- monoclinic Pt3Ni4 (C2/m), non-spin-polarized: DFT (r2SCAN) (remark: doubtful) mean density of states in a window of roughly ±0.4 eV centred on EF 1.839 states/eV per atom
- cubic zinc sulfide, +2.25% [001]/[110] shear strain: GW (G0W0@PBE) theoretical min. direct gap 3.324 eV [expt.: ZnS (sphalerite, F-43m): band gap = 3.8 eV (p-type)]
- 2H-WSe2 (P63/mmc), +4.5% shear strain between [1-100] and [0001]: GW (G0W0@PBE) theoretical band-gap energy 1.27 eV [expt.: unstrained WSe2 (P63/mmc): band gap = 1.21 eV (indirect, bulk)]
- FeNi3Zn3O8 (R-3m): PBE+U net spin moment 0.13 μ_B/atom
- rhombohedral Mg2SnGeO6 (R3): rigid-ion Morse (force field) bulk modulus 203 GPa
- orthorhombic MoWO5 (Pmc21): DFT (PBEsol) theoretical band-gap energy 0.00 eV
- monoclinic Sc3InN4 (C2/m), external pressure of 3 GPa: DFT (PBE) theoretical band-gap energy 0.98 eV
- monoclinic YSc6InN8 (C2/m), +3% biaxial (001) strain at constant perpendicular cell length: DFT (PBEsol) hole conductivity effective mass (directional harmonic mean) 0.385 m_e, strain energy per atom 28.92 meV atom⁻¹, avg. in-plane stress (+ = tension) 12.44 GPa
- BAlP2 (P3m1): DFT (PBEsol) (remark: doubtful) total (electronic + ionic) dielectric constant 11.2
- tetragonal zirconium titanate (I-4m2): DFT (PBEsol) lattice constant a 3.887 Å, c lattice constant 10.14 Å, density 4.400 g/cm^3, mean nearest-neighbor separation 1.980 Å [expt.: ZrTiO4 (orthorhombic, Pbcn): density = 5.15 g/cm³ (theoretical density from unit cell)]
- tetragonal LaRu2Cd2B (P4/mmm): DFT (PBEsol) second-order elastic constant C33 190.8 GPa, second-order elastic constant C44 55.26 GPa, Poisson's ratio (Voigt–Reuss–Hill average) 0.297, longitudinal wave speed cL in a polycrystal 4.973 km/s, transverse sound velocity vt of the polycrystalline aggregate 2.670 km/s, Debye characteristic temperature from elastic data 339.2 K
- rhombohedral Ru4SnSi3 (R3): MACE-MPA-0 (machine-learned potential) second-order elastic constant C44 87.28 GPa, Poisson's ratio (Voigt–Reuss–Hill average) 0.263, longitudinal wave speed cL in a polycrystal 5.720 km/s, transverse sound velocity vt of the polycrystalline aggregate 3.245 km/s, Debye characteristic temperature from elastic data 441.4 K
- rhombohedral RbAuC2N2 (R-3), +0.8% biaxial strain parallel to (0001): DFT (PBE) lattice constant a 8.082 Å, c lattice constant 26.31 Å, density 3.359 g/cm^3, mean nearest-neighbor separation 1.624 Å, shortest Rb–X distance (X in the first shell) 3.059 Å, longest Rb–neighbour distance in the first coordination sphere 3.124 Å
- hexagonal CsW3O9 (P6/mmm), uniaxial strain ε = -0.5% along [0001]: DFT (PBEsol) mean density of states in a window of roughly ±0.4 eV centred on EF 0.121 states/eV per atom, strain energy per atom 0.708 meV atom⁻¹, axial stress under uniaxial loading (tensile positive) -2.888 GPa
- orthorhombic FeCoP (Pnma): DFT (PBEsol) cell volume per atom 10.5 Å³ per atom
- trigonal NbWS2Te2 (P3m1), uniaxial strain ε = +2.4% along [1-100]: PBE+D3(BJ) cell volume per atom 21.6 Å³ per atom
- orthorhombic Ca2Cu (Pnma), uniaxial strain ε = +1.2% along [100]: PBE+D3(BJ) mean density of states in a window of roughly ±0.4 eV centred on EF 0.779 states/eV per atom, strain energy per atom 0.717 meV atom⁻¹, axial stress under uniaxial loading (tensile positive) 0.330 GPa
- cubic Zr3SiO8 (P-43m): DFT (PBE) theoretical min. direct gap 3.958 eV
- orthorhombic Tl2MnO3 (Pnma): DFT (r2SCAN) max. atomic spin moment ms 3.010 μB
- monoclinic In2GeSiO7 (Cm), -1% biaxial strain parallel to (001): PBE+D3 electron effective mass m* 0.30 m_e
- rhombohedral GaBN2 (R3m), external pressure of 20 GPa: PET-OMat-S (machine-learned potential) wavenumber of the lowest-lying optical phonon at the Brillouin zone centre (negative if imaginary) 259.6 cm-1
- CoPt2NiAl4 (I4mm): optB88-vdW (remark: doubtful: it includes the strain energy of another functional's geometry) formation enthalpy -0.77 eV atom⁻¹
- PdNi3GeSi3 (Pm), -1% biaxial strain in the (100) plane: DFT (r2SCAN) theoretical band-gap energy 0.00 eV
- orthorhombic lithium tantalate (Cmcm): MACE-MPA-0 (machine-learned potential) formation enthalpy -2.71 eV atom⁻¹ [expt.: LiTaO3 (rhombohedral, R3c): formation enthalpy = -1416 kJ/mol (powder, 298 K, oxide melt solution calorimetry with thermochemical cycle)]
- orthorhombic Ca2LaMn4O8 (Amm2): PBE+U theoretical E_CBM − E_VBM over the mesh k-points only (may exceed the true Eg, taken as 0 if below 0.1 eV) 0.00 eV
- hexagonal Ga2AlN3 (P63mc): DFT (PBEsol) formation enthalpy -1.07 eV atom⁻¹
- orthorhombic Ti3Pt3Ge2Si (C222): DFT (r2SCAN) (remark: doubtful: it includes the strain energy of another functional's geometry) energy difference ΔE with respect to the I-4m2 ordered configuration -0.736 meV atom⁻¹
- ThCr2Si2-type Ni2KSe2: SevenNet-l3i5 (machine-learned potential) cell volume per atom 20.4 Å³ per atom [expt.: volume = 20.49 Å³/atom (diffraction)]
- orthorhombic BaSrZr2O6 (Cmmm): MACE-MPA-0 (machine-learned potential) total energy with respect to the Amm2 structure -3.23 meV atom⁻¹
- tetragonal IrNi3CuAl5 (P4mm): DFT (r2SCAN) formation enthalpy -0.68 eV atom⁻¹
- trigonal cesium hexafluorotitanate (P-3m1), uniaxial strain ε = +1.2% along [1-100]: DFT (r2SCAN) strain energy per atom 0.168 meV atom⁻¹, axial stress under uniaxial loading (tensile positive) 0.411 GPa
- monoclinic CsBiO2 (C2/c): PBEsol0 theoretical band-gap energy 4.03 eV